Simulation summary

PbSbAsO6 (P312)
functional: DFT (PBE)
orientationally averaged electronic relative permittivity εr,∞: 4.525
directionally averaged long-wavelength refractive index: 2.127

rhombohedral Al3InAsSb3 (R3m)
functional: DFT (PBEsol)
remark: doubtful
orientationally averaged electronic relative permittivity εr,∞: 13.47

potassium zinc trifluoride fluoroperovskite
functional: DFT (PBE)
orientationally averaged electronic relative permittivity εr,∞: 2.352
directionally averaged long-wavelength refractive index: 1.534
double refraction (ne − no): 0.000
experiment: electronic permittivity 2.17 (single crystal, infrared reflectivity at room temperature), refractive index 1.53 (at 589 nm)

monoclinic BeZnO2 (Cm)
functional: DFT (PBE)
orientationally averaged electronic relative permittivity εr,∞: 3.806
directionally averaged long-wavelength refractive index: 1.951

cubic aluminium nitride (Fm-3m)
functional: DFT (PBE)
orientationally averaged electronic relative permittivity εr,∞: 5.131
experiment: AlN (P63mc): electronic permittivity 4.6

cubic Cs2BrCl (Fm-3m)
functional: DFT (PBEsol)
orientationally averaged electronic relative permittivity εr,∞: 3.082
directionally averaged long-wavelength refractive index: 1.755
double refraction (ne − no): 0.000

AlGaB2N4 (Amm2)
functional: DFT (PBEsol)
orientationally averaged electronic relative permittivity εr,∞: 5.159
directionally averaged long-wavelength refractive index: 2.271

orthorhombic Li2CdGeS4 (Pmn21)
functional: r2SCAN meta-GGA
orientationally averaged electronic relative permittivity εr,∞: 4.595
directionally averaged long-wavelength refractive index: 2.143